First-principles data

Mn2AsBr [P3m1], at 4 GPa / hybrid DFT (HSE06) / net spin moment 0.0 μ_B/atom
cubic WCo2Al [Fm-3m, No. 225], AFM stacking of FM (111) layers / DFT (PBEsol) / net spin moment 0.0 μ_B/atom
trigonal Nb3Mn8Al [P3m1, No. 156] / DFT (PBE) / net spin moment 0.0 μ_B/atom
tetragonal FeCoNi [I4mm, No. 107], (100)-plane biaxial strain: +1% / DFT (r2SCAN) / net spin moment 1.8 μ_B/atom [measured: unstrained Fe0.333Co0.333Ni0.333 (alloy, Fm-3m): saturation moment per atom = 1.702 μB (5 K, SQUID magnetometry)]
Mn2TeSe [P3m1] / DFT (PBEsol) / net spin moment 2.5 μ_B/atom
KFeNiF5 [Imma] / PBE+U / net spin moment 0.2 μ_B/atom
orthorhombic MnCo [Amm2, No. 38] / DFT (r2SCAN) / net spin moment 0.0 μ_B/atom
FeNi [Pm-3m] / DFT (PBE) / net spin moment 1.8 μ_B/atom [measured: Fe0.5Ni0.5 (alloy, Fm-3m): saturation moment per atom = 1.65 μB (magnetisation)]
perovskite calcium manganite [Pnma, No. 62] / DFT (LDA) (remark: not the ground state) / net spin moment 0.6 μ_B/atom
cubic MoCo2 [Fd-3m, No. 227] / DFT (PBEsol) / net spin moment 0.4 μ_B/atom
orthorhombic Mn2Nb4Si3Ge2 [Ibam, No. 72] / DFT (PBE) / net spin moment 0.0 μ_B/atom
tetragonal FeNiO2 [P4/mmm, No. 123], (001)-plane biaxial strain: -1.5% / r2SCAN+rVV10 / net spin moment 1.5 μ_B/atom
InSbNi2O6 [R3], +2% biaxial strain in the (0001) plane / DFT (PBEsol) / net spin moment 0.0 μ_B/atom
tetragonal ScNi4Sb2 [P4_2/mnm, No. 136] / DFT (PBE) / net spin moment 0.0 μ_B/atom
Cr2F5 [C2/c], spins alternating (001) planes / DFT (PBE) / net spin moment 0.0 μ_B/atom
hexagonal VSSe [P-6m2, No. 187], AFM stacking of FM (0001) layers / vdW-DF-cx / net spin moment 0.0 μ_B/atom
rhombohedral Sr3InCoO6 [R-3c, No. 167] / DFT (r2SCAN) / net spin moment 0.0 μ_B/atom
rhombohedral Ba2ScRuO6 [R-3m, No. 166], constrained to the Ba2LaRuO6 lattice / DFT (PBEsol) / net spin moment 0.3 μ_B/atom
monoclinic CuFeI4 [Cm, No. 8], (001)-plane biaxial strain: -1.5% / rev-vdW-DF2 / net spin moment 0.6 μ_B/atom
Mg3Mn4O7 [Immm], -3.6% biaxial strain in the (100) plane, other dimensions held / DFT (PBEsol) / net spin moment 1.2 μ_B/atom
hexagonal K6MnTe4 [P6_3mc, No. 186], FM state / SCAN / net spin moment 0.5 μ_B/atom
MnPtNi2 [R-3m] / DFT (PBEsol) (remark: not the ground state) / net spin moment 1.0 μ_B/atom
YCoF6 [P42/mcm] / PBE+U / net spin moment 0.5 μ_B/atom
tetragonal InFePBr [P4mm, No. 99] / DFT (LDA) / net spin moment 0.5 μ_B/atom